Simulation summary

AuF6LiNa in P-31c, #163 by SevenNet-l3i5 (machine-learned potential) → bulk modulus K 32 GPa
MnNiS2O8 in P-3m1 by mTASK → largest local spin magnetic moment μ_spin 4.752 μ_B
CrCu7 in Fm-3m by HISS → net magnetic moment μ 0.56 μB/atom
S2Se2SnZr, two-dimensional crystal, -0.5% biaxial strain in its plane by DFT (PBEsol) (remark: doubtful) → vacuum work function 6.05 eV
Mo2S3 in P2_1/m, #11, +1% uniaxial strain along [010] by DFT (PBEsol) → atomic volume 16.0 Å3/atom [lab value: unstrained Mo2S3 (P21/m): volume 16.48 Å³/atom (diffraction)]
K2SrTa2O7 in I4/mmm by DFT (PBEsol) → frequency of the lowest Γ-point optical mode (negative values denote imaginary frequencies) 67.60 cm⁻¹, direction-averaged optical dielectric constant 4.210, directionally averaged long-wavelength refractive index 2.052, birefringence (n_e − n_o) -0.142
Cd2GaLiS4 in I-4, #82, +3% biaxial strain in the (001) plane by DFT (PBEsol) → atomic volume 22.5 Å3/atom
C24H14N2O2Te2 in P2_1/c, #14 by rVV10 → bulk modulus K 15 GPa
In4CuO7 in C2/m, at 16 GPa by DFT (r2SCAN) → mass density 8.016 g/cm³, mean NN distance 2.014 Å, d_min(In–first shell) 2.076 Å, d_max from In to its first coordination shell 2.514 Å, volume change -19.41 %
Al3Co4Zn in P4/mmm, #123 by DFT (PBEsol) → frequency of the lowest Γ-point optical mode (negative values denote imaginary frequencies) 124.9 cm⁻¹
AgCo7Ni2 in P3m1, #156 by MACE-MPA-0 (machine-learned potential) (remark: without LO-TO splitting) → highest optical phonon frequency at Γ 259 cm⁻¹
CaO4Sr3 in Cmmm, #65 by rigid-ion Morse (force field) → frequency of the lowest Γ-point optical mode (negative values denote imaginary frequencies) 100.6 cm⁻¹
Co5Mg2O7 in Imm2, #44 by DFT (PBEsol) → net magnetic moment μ 1.06 μB/atom
Fe3MnSi4 in R3, #146, +1.6% biaxial strain in the (0001) plane, other dimensions held by DFT (r2SCAN) → N(E) within ~0.2 eV of E_F 0.592 states/eV per atom, spin polarization near the Fermi level -76.37 %, largest local spin magnetic moment μ_spin 2.029 μ_B
CN in F-43m, #216 by DFT (PBEsol) → N(E) within ~0.2 eV of E_F 0.548 states/eV per atom, ⟨v_F⟩ 6.500 10⁵ m/s, ΔE (vs. Pnnm phase) 1895 meV per atom
Ca2FO6V2 in P1, #1 by PBE+U → net magnetic moment μ 0.00 μB/atom